Computed values

Formula & Space group & Case & Method & Result & lab value \\
\hline
L12 CoNi3 & Pm-3m & - & r²SCAN & density of electronic states g(E) within roughly 0.2 eV on either side of the Fermi level 1.448 states/eV per atom; ⟨v_F⟩ 2.396 10⁵ m/s; spin polarisation near the Fermi level -82.86 %; G_H 71.86 GPa; Young's modulus (Voigt–Reuss–Hill average) 194.9 GPa; elastic stiffness coefficient c11 280.3 GPa & - \\
BiRuAl2O6 & #146 & - & GGA-PBEsol & density of electronic states g(E) within roughly 0.2 eV on either side of the Fermi level 0.430 states/eV per atom; spin polarisation near the Fermi level -92.60 %; largest local spin magnetic moment μ_spin 0.746 μ_B & - \\
AuSbTe2 & #160 & -4.5% biaxial strain in the (11-20) plane, other dimensions held & PBE+D3 & density of electronic states g(E) within roughly 0.2 eV on either side of the Fermi level 0.529 states/eV per atom & - \\
bcc iron & - & - & GGA-PBE & density of electronic states g(E) within roughly 0.2 eV on either side of the Fermi level 0.954 states/eV per atom; ⟨v_F⟩ 3.907 10⁵ m/s; spin polarisation near the Fermi level 45.28 %; G_H 81.27 GPa; Young's modulus (Voigt–Reuss–Hill average) 213.3 GPa; elastic stiffness coefficient c11 271.1 GPa & shear modulus 81.6 GPa (293 K, soft), Young's modulus 205 GPa (polycrystal, mean of compiled measurements), C11 237 GPa (bcc, 250 K) \\
B2 LiHg & - & - & GGA-PBEsol & density of electronic states g(E) within roughly 0.2 eV on either side of the Fermi level 0.291 states/eV per atom; ⟨v_F⟩ 12.22 10⁵ m/s; G_H 21.75 GPa; Young's modulus (Voigt–Reuss–Hill average) 55.51 GPa; elastic stiffness coefficient c11 56.78 GPa; elastic stiffness coefficient c12 33.65 GPa & - \\
ordered Sn0.125Ge0.875 & #8 & -2% biaxial strain in the (001) plane & GFN1-xTB (tight binding) & density of electronic states g(E) within roughly 0.2 eV on either side of the Fermi level 0.052 states/eV per atom; E_strained − E_unstrained 7.176 meV atom⁻¹; average in-plane normal stress (+ tensile, − compressive) -2.191 GPa & - \\
PdAu2In3 & #160 & at 4 GPa & GGA-PBEsol & density of electronic states g(E) within roughly 0.2 eV on either side of the Fermi level 0.400 states/eV per atom & - \\
2H-vanadium diselenide & #194 & - & PBE+D3(BJ) & density of electronic states g(E) within roughly 0.2 eV on either side of the Fermi level 0.386 states/eV per atom; spin polarisation near the Fermi level -31.95 %; largest local spin magnetic moment μ_spin 0.831 μ_B; orientationally averaged unscreened plasma frequency 1.883 eV; ab-plane unscreened plasma frequency 1.968 eV; unscreened plasma frequency along c 1.698 eV & - \\